According to PBE, MgS2Sr [R-3m, No. 166] has a static dielectric constant ε_0 of 14.7.

Experimentally, Al2SiO5 (P-1) has a volume of 9.13 Å³/atom (diffraction). According to SevenNet-l3i5 (machine-learned potential), Al2SiO5 [Cmcm] has a mean atomic volume of 9.5 Å³/atom.

At the PBEsol level, In3SbSeTe5 [Cm, No. 8] (lattice fixed to that of Bi3SbSeTe5) (remark: doubtful: the gap is so narrow that the bands may be crossed or inverted) shows a computed bandgap energy of 0.09 eV.

According to PET-MAD-S 1.6 (machine-learned potential), Ag2GeH8Zn [P3m1, No. 156] (remark: without LO-TO splitting) has a top zone-centre optical mode of 2030 1/cm.

According to PBE, Al3GaInN5 [R3m, No. 160] (+1% isotropic strain within the (0001) plane) has a computed lowest direct band-gap energy E_dir of 1.223 eV.

At the MACE-MPA-0 (machine-learned potential) level, Cu2FeS4Sn [Fmm2, No. 42] (+1.12% shear, axes [010] and [100]) shows an elastic strain energy of 0.111 meV atom⁻¹ and a shear component of the stress tensor of 0.157 GPa.

According to CHGNet 0.3.0 (machine-learned potential), GdO [R3m, No. 160] has a mean atomic volume of 19.4 Å³/atom.

At the WC level, Lu4SSe3 [Pm-3m, No. 221] shows a computed bandgap energy of 0.00 eV.

At the PBEsol+D3(BJ) level, Mg4O6SnZn [P2/m, No. 10] (at a pressure of 6 GPa) shows a m_h* (harmonic average over directions) of 1.557 m_0.

According to r2SCAN+D3(BJ)-ATM, HfZrO4 [I-4m2] (+4.5% shear strain between [110] and [001]) has a wavenumber of the lowest-lying optical phonon at the Brillouin zone centre (negative if imaginary) of 131.6 1/cm, a relative permittivity ε_r (electronic contribution, averaged over directions) of 4.003 and a long-wavelength refractive index n_∞ averaged over polarisation directions of 2.001.

At the r2SCAN level, Cd5MgS6 [P31m, No. 157] (+3% uniaxial strain parallel to [0001]) shows a m_h* (harmonic average over directions) of 0.482 m_0, an elastic strain energy of 4.468 meV atom⁻¹ and a uniaxial stress (tension positive) of 2.071 GPa.

According to LDA, F6InNa3 [Fm-3m, No. 225] has a m_e* of 0.55 m_0.

Experiment gives unstrained MnZn3 (α) an ordered moment of 2.5 μB (for Mn, neutron diffraction). According to LDA, MnZn3 [P4/mmm, No. 123] (+1.6% biaxial strain parallel to (001), zero out-of-plane strain) has a N(E) within ~0.4 eV of E_F of 0.473 states/eV per atom and a maximum spin magnetic moment on a single atom of 2.715 μ_B.

At the SevenNet-0 (machine-learned potential) level, Fe6In3LiSb3 [P-6m2, No. 187] shows a formation energy per atom of -0.03 eV atom⁻¹.

According to GFN1-xTB (tight binding), Si3Sn [P-4m2, No. 115] (+3.6% shear, axes [100] and [001]) has an elastic strain energy of 3.774 meV atom⁻¹ and a shear component of the stress tensor of 1.394 GPa.

At the r2SCAN level, Cl4CuI2Sr2 [I4/mmm, No. 139] (remark: doubtful) shows a mean atomic volume of 33.1 Å³/atom.

Measurements on unstrained HfO2 (phase not stated) find an electronic permittivity of 4 (refractive index squared) and a refractive index of 1.95 (infrared). According to PBEsol, HfO2 [Pca21, No. 29] (+3% isotropic strain within the (001) plane) has a wavenumber of the lowest-lying optical phonon at the Brillouin zone centre (negative if imaginary) of 103.6 1/cm, a relative permittivity ε_r (electronic contribution, averaged over directions) of 5.067 and a long-wavelength refractive index n_∞ averaged over polarisation directions of 2.251.

At the SCAN level, MoN2Ti [P-6m2, No. 187] shows a formation energy per atom of -1.14 eV atom⁻¹.

When InN (P63mc) is measured, the bulk modulus is 125.5 GPa (powder, x-ray diffraction in a diamond-anvil cell). At the LDA level, wurtzite InN shows a bulk modulus B_0 of 135 GPa.

According to PBE, zinc-blende CdS [F-43m, No. 216] (+2% [111] uniaxial strain, lateral dimensions fixed) has a wavenumber of the lowest-lying optical phonon at the Brillouin zone centre (negative if imaginary) of 207.9 1/cm.

At the LDA level, Al2O6SrZr [I-42m, No. 121] shows a computed bandgap energy of 2.80 eV.

At the PBEsol level, B5PSm [P4mm, No. 99] shows a magnetization M of 0.86 μ_B/atom.

As measured, PbS0.5Se0.5 (alloy, Fm-3m) has a band gap of 0.33 eV (300 K). At the PBEsol level, Pb2SSe [C2/m, No. 12] shows a computed lowest direct band-gap energy E_dir of 0.196 eV.

According to r2SCAN, Zn2SSe [P3m1] has a m_e* of 0.17 m_0.

According to WC, marcasite-type RuAs2 [Pnnm] (+1% uniaxial strain along [010]) (remark: without LO-TO splitting) has a top zone-centre optical mode of 296 1/cm.

At the PBE level, LaGdO3 [P3m1] (+2% biaxial strain in the (0001) plane) shows a lattice constant a of 3.923 angstrom, a unit cell dimension c of 5.932 angstrom, a density ρ of 7.229 g/cm^3, a mean nearest-neighbour distance of 2.367 angstrom, a shortest La–neighbor distance in the first coordination shell of 2.388 angstrom and a largest La–ligand distance in the first coordination shell of 2.647 angstrom.

Experiment gives Ga2O3 (R-3c) a band gap of 5.1 eV (α, corundum). According to GW (G0W0@PBE), alpha-Ga2O3 has a computed bandgap energy of 4.08 eV.

At the SevenNet-0+D3(BJ) (machine-learned potential) level, AlInO3 [R32, No. 155] (R32 site ordering, fraction of unlike pairs = 88%) shows a total energy with respect to the R32 configuration with 75% unlike-atom pairs of 22.20 meV atom⁻¹.

According to PBE0, TiSi2O6 [C222] has a computed bandgap energy of 6.58 eV.

At the LDA level, Ge3Se2SnTe2 [Pm, No. 6] (-1% isotropic strain within the (001) plane) shows a computed bandgap energy of 0.00 eV.

According to r2SCAN, KBiTe2 [R-3m] has a computed lowest direct band-gap energy E_dir of 1.632 eV.

In the lab, unstrained AsGa (zincblende, F-43m) shows a band gap of 1.43 eV. At the HSE06@PBE level, wurtzite AsGa (+2% biaxial strain parallel to (10-10), zero out-of-plane strain) shows a computed lowest direct band-gap energy E_dir of 0.805 eV.